With GGA-PBEsol, we obtain for CaPb3S4 in Pm-3m a ρ of 6.560 g cm⁻³, a nearest-neighbor distance averaged over all atoms of 2.924 Å, a unit cell dimension a of 5.848 Å, a mean nearest-neighbour (NN) distance of calcium for a coordination number of 6 of 2.924 Å and a mean nearest-neighbour (NN) distance of lead for a coordination number of 6 of 2.924 Å. With GGA-PBEsol, we obtain for HfGeN2 in R3m a ρ of 8.889 g cm⁻³, a nearest-neighbor distance averaged over all atoms of 2.001 Å, a unit cell dimension a of 3.505 Å, a lattice constant c of 14.70 Å and a ⟨dNN⟩ (Ge site, 4-fold coordination) of 2.009 Å. With GGA-PBEsol, we obtain for BiH3 in Pm-3m a ρ of 4.896 g cm⁻³, a nearest-neighbor distance averaged over all atoms of 2.079 Å, a unit cell dimension a of 4.158 Å and a ⟨dNN⟩ (Bi site, 6-fold coordination) of 2.079 Å. With GGA-PBEsol, we obtain for 9R Li in R-3m a ρ of 0.574 g cm⁻³, a nearest-neighbor distance averaged over all atoms of 3.037 Å, a unit cell dimension a of 3.037 Å, a lattice constant c of 22.62 Å and a shortest distance between lithium and a neighbouring atom of 3.037 Å. In experiments on Li (R-3m), a = 3.101, c = 22.765 Å (9-layer polytype, polycrystal, 20 K, neutron powder diffraction by Berliner et al.). In experiments on Li (bc cubic, Im-3m), the density is 0.534 g/cm³ (293 K). Calculations on defect chalcopyrite mercury thiogallate in I-4 with GGA-PBEsol yield a ρ of 5.005 g cm⁻³, a unit cell dimension a of 5.511 Å, a lattice constant c of 10.23 Å and a ⟨dNN⟩ (Hg site, 4-fold coordination) of 2.539 Å. In experiments on it, the density is 5 g/cm³ (defect chalcopyrite) and a = 5.507, c = 10.23 Å (tetragonal). With GGA-PBEsol, we obtain for InAg2Sb in P-6m2 a ρ of 8.387 g cm⁻³, a nearest-neighbor distance averaged over all atoms of 2.808 Å, a unit cell dimension a of 4.324 Å, a lattice constant c of 5.530 Å and a ⟨dNN⟩ (Ag site, 8-fold coordination) of 2.832 Å. Calculations on ordered Zn0.5Cd0.5O in P4/mmm with GGA-PBEsol yield a ρ of 7.505 g cm⁻³, a nearest-neighbor distance averaged over all atoms of 2.260 Å, a mean nearest-neighbour (NN) distance of cadmium for a coordination number of 6 of 2.264 Å and a mean nearest-neighbour (NN) distance of zinc for a coordination number of 6 of 2.264 Å. With GGA-PBEsol, we obtain for NaP3 in R-3m a ρ of 1.581 g cm⁻³, a nearest-neighbor distance averaged over all atoms of 2.234 Å, a unit cell dimension a of 5.015 Å, a lattice constant c of 16.77 Å and a mean first-shell distance ⟨R⟩ for the P site of 1.976 Å. With GGA-PBEsol, we obtain for HfTi2NbN4 in P-6m2 a ρ of 8.661 g cm⁻³, a nearest-neighbor distance averaged over all atoms of 2.150 Å, a unit cell dimension a of 2.985 Å, a lattice constant c of 10.51 Å and a ⟨dNN⟩ (Ti site, 6-fold coordination) of 2.144 Å. Calculations on L12 AgAu3 with GGA-PBEsol yield a ρ of 17.21 g cm⁻³, a nearest-neighbor distance averaged over all atoms of 2.878 Å, a unit cell dimension a of 4.070 Å, a mean nearest-neighbour (NN) distance of gold for a coordination number of 12 of 2.878 Å and a mean nearest-neighbour (NN) distance of silver for a coordination number of 12 of 2.878 Å. With GGA-PBEsol, we obtain for Na2Te in Fm-3m (-1% uniaxial strain along [001]) a ρ of 3.033 g cm⁻³, a nearest-neighbor distance averaged over all atoms of 3.137 Å, a minimum first-shell distance around Te of 3.137 Å, a longest Te–neighbour distance in the first coordination sphere of 3.137 Å and an avg. transverse strain εT of 0.278 %. Experimentally, unstrained Na2Te (Fm-3m) has a density of 2.9 g/cm³. Calculations on NaNS3 in R-3c with GGA-PBEsol yield a ρ of 2.416 g cm⁻³, a nearest-neighbor distance averaged over all atoms of 1.906 Å, a unit cell dimension a of 6.725 Å and a mean first-shell distance ⟨R⟩ for the S site of 1.677 Å. Calculations on silicon carbide (SiC) in Imm2 with r²SCAN yield a ρ of 2.950 g cm⁻³, a nearest-neighbor distance averaged over all atoms of 1.753 Å, a unit cell dimension a of 3.068 Å, a unit-cell edge length b of 5.636 Å, a lattice constant c of 5.221 Å and a ⟨dNN⟩ (C site, 4-fold coordination) of 1.835 Å. When SiC (α (6H), P63mc) is measured, the density is 3.2 g/cm³. Calculations on LiRhAl2 in Fm-3m with GGA-PBEsol yield a ρ of 5.083 g cm⁻³, a nearest-neighbor distance averaged over all atoms of 2.590 Å, a unit cell dimension a of 5.982 Å and a ⟨dNN⟩ (Rh site, 8-fold coordination) of 2.590 Å. Experiment gives LiRhAl2 (Fm-3m) a = 5.977 Å (diffraction). With GGA-PBEsol, we obtain for InAuAgSb in P3m1 a ρ of 10.01 g cm⁻³, a nearest-neighbor distance averaged over all atoms of 2.793 Å, a unit cell dimension a of 4.323 Å, a lattice constant c of 5.547 Å and a ⟨dNN⟩ (Ag site, 8-fold coordination) of 2.858 Å. With GGA-PBEsol, we obtain for AgAl4 in I4/m a ρ of 4.378 g cm⁻³, a nearest-neighbor distance averaged over all atoms of 2.815 Å, a unit cell dimension a of 6.360 Å, a lattice constant c of 4.047 Å and a ⟨dNN⟩ (Ag site, 12-fold coordination) of 2.851 Å. Calculations on Ga2YN3 in P3m1 with GGA-PBEsol yield a ρ of 5.578 g cm⁻³, a nearest-neighbor distance averaged over all atoms of 1.992 Å, a unit cell dimension a of 3.338 Å, a lattice constant c of 8.342 Å and a ⟨dNN⟩ (Y site, 4-fold coordination) of 2.183 Å. With GGA-PBEsol, we obtain for cadmium telluride (CdTe) (+1.5% biaxial strain in the (001) plane) a ρ of 5.771 g cm⁻³, a nearest-neighbor distance averaged over all atoms of 2.821 Å, a minimum first-shell distance around Te of 2.821 Å, a longest Te–neighbour distance in the first coordination sphere of 2.821 Å and a perpendicular strain ε⊥ along the (001) normal of -2.054 %. As measured, unstrained CdTe (zincblende, F-43m) has a density of 5.87 g/cm³. Calculations on Pb2HgTe3 in P-3m1 with GGA-PBEsol yield a ρ of 8.841 g cm⁻³, a nearest-neighbor distance averaged over all atoms of 3.127 Å, a unit cell dimension a of 4.468 Å, a lattice constant c of 10.84 Å and a ⟨dNN⟩ (Hg site, 6-fold coordination) of 3.056 Å. Calculations on gold(I) sulfide (Au2S) in Pn-3m (+2% biaxial strain in the (001) plane) with r²SCAN yield a ρ of 9.613 g cm⁻³, a nearest-neighbor distance averaged over all atoms of 2.288 Å, a minimum first-shell distance around Au of 2.288 Å, a longest Au–neighbour distance in the first coordination sphere of 2.288 Å and a perpendicular strain ε⊥ along the (001) normal of -3.673 %. When unstrained Au2S (cubic, Pn-3m) is measured, the density is 11 g/cm³ (298 K). With GGA-PBEsol, we obtain for rocksalt potassium fluoride a ρ of 2.579 g cm⁻³, a nearest-neighbor distance averaged over all atoms of 2.655 Å, a unit cell dimension a of 5.309 Å and a ⟨dNN⟩ (F site, 6-fold coordination) of 2.655 Å. In the lab, it shows a density of 2.48 g/cm³ (cubic, 298 K) and a = 5.34 Å (298 K, x-ray diffraction). Calculations on ordered Zr0.5Ti0.5NiSn in P-4m2 with GGA-PBEsol yield a ρ of 7.683 g cm⁻³, a nearest-neighbor distance averaged over all atoms of 2.579 Å, a mean nearest-neighbour (NN) distance of titanium for a coordination number of 4 of 2.562 Å and a mean nearest-neighbour (NN) distance of zirconium for a coordination number of 4 of 2.615 Å. Calculations on LaGa2 in P6/mmm with r²SCAN yield a ρ of 6.441 g cm⁻³, a nearest-neighbor distance averaged over all atoms of 2.768 Å, a unit cell dimension a of 4.294 Å, a lattice constant c of 4.494 Å and a ⟨dNN⟩ (Ga site, 3-fold coordination) of 2.479 Å. In experiments on it, a = 4.32, c = 4.396 Å (AlB2 type). Calculations on LaCu2Si2 in I4/mmm with GGA-PBEsol yield a ρ of 6.457 g cm⁻³, a nearest-neighbor distance averaged over all atoms of 2.550 Å, a unit cell dimension a of 4.102 Å, a lattice constant c of 9.849 Å and a ⟨dNN⟩ (La site, 16-fold coordination) of 3.174 Å. Experimentally, LaCu2Si2 (I4/mmm) has a = 4.152, c = 9.932 Å (ThCr2Si2 type, powder, 300 K, X-ray diffraction). With GGA-PBEsol, we obtain for RuRhNiAl3 in P4mm a ρ of 7.479 g cm⁻³, a nearest-neighbor distance averaged over all atoms of 2.528 Å, a unit cell dimension a of 2.973 Å, a lattice constant c of 8.631 Å and a ⟨dNN⟩ (Rh site, 14-fold coordination) of 2.739 Å. Calculations on TaRu3 in Pm-3m with GGA-PBEsol yield a ρ of 14.03 g cm⁻³, a nearest-neighbor distance averaged over all atoms of 2.726 Å, a unit cell dimension a of 3.855 Å and a ⟨dNN⟩ (Ru site, 12-fold coordination) of 2.726 Å. With GGA-PBEsol, we obtain for RuCu2Al in P-3m1 a ρ of 8.312 g cm⁻³, a nearest-neighbor distance averaged over all atoms of 2.575 Å, a unit cell dimension a of 2.652 Å, a lattice constant c of 8.368 Å and a ⟨dNN⟩ (Ru site, 12-fold coordination) of 2.639 Å. Calculations on SrPd5 in P6/mmm with GGA-PBEsol yield a ρ of 9.491 g cm⁻³, a nearest-neighbor distance averaged over all atoms of 2.741 Å, a unit cell dimension a of 5.365 Å, a lattice constant c of 4.349 Å and a mean first-shell distance ⟨R⟩ for the Pd site of 2.674 Å. As measured, it has a density of 9.266 g/cm³ (Cu5Ca type) and a = 5.383, c = 4.392 Å (diffraction). With GGA-PBEsol, we obtain for B19 MoIr in Pmma a ρ of 16.46 g cm⁻³, a nearest-neighbor distance averaged over all atoms of 2.703 Å, a unit cell dimension a of 4.412 Å, a unit-cell edge length b of 2.747 Å, a lattice constant c of 4.799 Å and a ⟨dNN⟩ (Mo site, 12-fold coordination) of 2.738 Å. Experiment gives MoIr (Pmma) a = 4.429, b = 2.752, c = 4.804 Å (polycrystal, X-ray powder diffraction, on the paper's own axes). Calculations on NaCdSi in P4/nmm with GGA-PBEsol yield a ρ of 4.027 g cm⁻³, a nearest-neighbor distance averaged over all atoms of 2.843 Å, a unit cell dimension a of 4.254 Å, a lattice constant c of 7.451 Å and a ⟨dNN⟩ (Cd site, 4-fold coordination) of 2.733 Å. Calculations on hexagonal lithium phosphide in P6_3/mmc (+2% biaxial strain in the (11-20) plane) with GGA-PBEsol yield a ρ of 1.452 g cm⁻³ and a perpendicular strain ε⊥ along the (11-20) normal of -0.544 %. As measured, unstrained Li3P (Na3As type, P63/mmc) has a density of 1.43 g/cm³ (298 K). With GGA-PBEsol, we obtain for SiTaC2 in R-3m a ρ of 9.993 g cm⁻³, a nearest-neighbor distance averaged over all atoms of 2.092 Å, a unit cell dimension a of 2.974 Å, a lattice constant c of 15.17 Å and a ⟨dNN⟩ (Si site, 6-fold coordination) of 2.048 Å.